Calculated properties

| compound | symmetry | observed | method | result |
|---|---|---|---|---|
| Au₃Pd₃Zr | P6₃/m, no. 176 | - | r2SCAN meta-GGA | plasma frequency 2.79 eV; rms Fermi velocity 3.60 ×10⁵ m/s; resistivity times mean free path 24.6 ×10⁻¹⁶ Ω m²; lowest plasma frequency 2.29 eV; highest plasma frequency 3.58 eV; resistivity times mean free path along best axis 17.2 ×10⁻¹⁶ Ω m² |
| CoF2·2H2O | P-1 | - | HSE06 hybrid DFT | sizes of the largest moments within atomic spheres (Co) 2.65 μB |
| Bi₂ZnSr₂ | Ibam, no. 72 | - | r²SCAN+rVV10 | absorption of a small sphere in water (400 to 700 nm) 9.4 μm²/μm³; absorption of a small sphere in water (700 to 1350 nm) 1.3 μm²/μm³ |
| C₁₇H₁₈N₂O₂ | P1̄, no. 2 | - | HSE06 hybrid DFT | calculated band gap 3.39 eV |
| LaY2Mg9 | R-3m | - | r2SCAN meta-GGA | shear modulus 25.7 GPa; Young's modulus 64.1 GPa; Poisson ratio 0.25; density 2.83 g/cm³; hydrostatic bulk modulus 42.0 GPa; universal anisotropy index 0.08 |
| Fe2Pt9Ag | P4/mmm | - | r²SCAN + spin-orbit coupling | magnetic anisotropy constant -1.51 MJ/m³; magnetic anisotropy energy -0.85 meV per magnetic atom; spin magnetisation 0.63 T |
| Zn₆Fe₆Hf | Immm, no. 71 | - | r2SCAN meta-GGA | field gradient Vzz (Hf) 6.92 ×10²¹ V/m²; field gradient's asymmetry (Hf) 0.48; quadrupole coupling size (Hf) 564 MHz; highest NQR line (Hf) 118 MHz |
| RhFeTa₄ | P4/mcc, no. 124 | - | r2SCAN meta-GGA | sizes of spin moments (with spin-orbit coupling, Fe) 1.38 μB; net spin moment (with spin-orbit coupling) 0.83 μB per formula unit |
| SbF₃ | P4/nmm, no. 129 | SbF3 (Ama2): field gradient asymmetry = 0.052 (for Sb, at 298 K, by nuclear quadrupole resonance), quadrupole coupling = 527.1 MHz (for Sb, for ¹²¹Sb, at 298 K, by nuclear quadrupole resonance) | r²SCAN+rVV10 | field gradient Vzz (Sb) -39.4 ×10²¹ V/m²; field gradient's asymmetry (Sb) 0.00; quadrupole coupling size (Sb) 517 MHz; highest NQR line (Sb) 155 MHz |
| Ga₃RuZr₃Ge₂ | P6̄2m, no. 189 | - | r2SCAN meta-GGA | absorption of a small sphere in water (400 to 700 nm) 9.6 μm²/μm³; absorption of a small sphere in water (700 to 1350 nm) 4.1 μm²/μm³ |
| Cr₂AsN | Pmmn, no. 59 | - | r2SCAN meta-GGA | quadrupole coupling size (As) 30.8 MHz; highest NQR line (As) 16.1 MHz; field gradient Vzz (N) -1.39 ×10²¹ V/m²; field gradient's asymmetry (N) 0.11; quadrupole coupling size (N) 0.689 MHz; highest NQR line (N) 0.536 MHz |
| AlPd₂La₂ | C2/c, no. 15 | - | r2SCAN meta-GGA | field gradient Vzz (La) 9.05 ×10²¹ V/m²; field gradient's asymmetry (La) 0.64; quadrupole coupling size (La) 45.1 MHz; highest NQR line (La) 9.24 MHz; field gradient Vzz (Pd) 17.0 ×10²¹ V/m²; field gradient's asymmetry (Pd) 0.11 |
| LiCm₅S₈ | I4̄, no. 82 | - | r2SCAN meta-GGA | calculated least direct gap 1.84 eV |
| ordered YAgSe₁.₅S₀.₅ | Cm, no. 8 | - | r²SCAN shifted to the HSE06 gap | calculated onset above band gap 0.59 eV; onset of direct absorption at 10 per μm 3.03 eV; direct absorption at 589 nm 0.048 per μm; efficiency of an ideal solar cell 0.5 μm thick by direct absorption 10.5 % |
| SrGaO₄B | Pbam, no. 55 | - | r2SCAN meta-GGA | distance to the next valence band 0.00 eV |
| ZnLiAsS₄ | I4̄, no. 82 | - | r2SCAN meta-GGA | nearest neighbours (As–S) 2.18 Å; nearest neighbours (Zn–S) 2.33 Å; nearest neighbours (Li–S) 2.44 Å |
| Y4BS3 | Cmmm | - | r2SCAN meta-GGA | reflectance (450 nm) 20 %; reflectance (550 nm) 27 %; reflectance (633 nm) 37 %; reflectance (650 nm) 38 % |
| CoLa₆Cl₁₀ | P1̄, no. 2 | - | r²SCAN+rVV10 | electron mass (at 16° from [1−10]) 13 m_e; electron mass (at 24° from the normal to the ac plane) 16 m_e; electron mass (at 8° from c) 19 m_e |
| Ga₈Ag₃Ca₃ | Immm, no. 71 | - | r2SCAN meta-GGA | nearest neighbours (Ga–Ga) 2.57 Å; nearest neighbours (Ag–Ga) 2.67 Å; nearest neighbours (Ca–Ga) 3.08 Å |
| ZrHgK₂I₆ | R3, no. 146 | - | r²SCAN+rVV10 | calculated band gap 1.39 eV |
| trigonal Ti₂C | R3̄m, no. 166 | - | r2SCAN meta-GGA | resistivity times mean free path along worst axis 18.8 ×10⁻¹⁶ Ω m² |
| SrCa(OH)2Cl2 | P3m1 | - | r2SCAN meta-GGA | volume 17.2 Å³/atom |
| Sc₄PNS₂ | P2/m, no. 10 | - | r2SCAN meta-GGA | interband ε2 (3 eV) 5.9; interband ε2 (5 eV) 8.4 |
| InNi₆Sc₁₃ | R3̄m, no. 166 | - | r2SCAN meta-GGA | electrons per atom (filled shells, Sc 3d) 1.9; band centre from the Fermi level (filled shells, Sc 3d) -1.46 eV; electrons per atom (filled shells, Ni 3d) 8.9; band centre from the Fermi level (filled shells, Ni 3d) -2.17 eV; electrons per atom (filled shells, In 5s) 1.3; band centre from the Fermi level (filled shells, In 5s) -5.97 eV |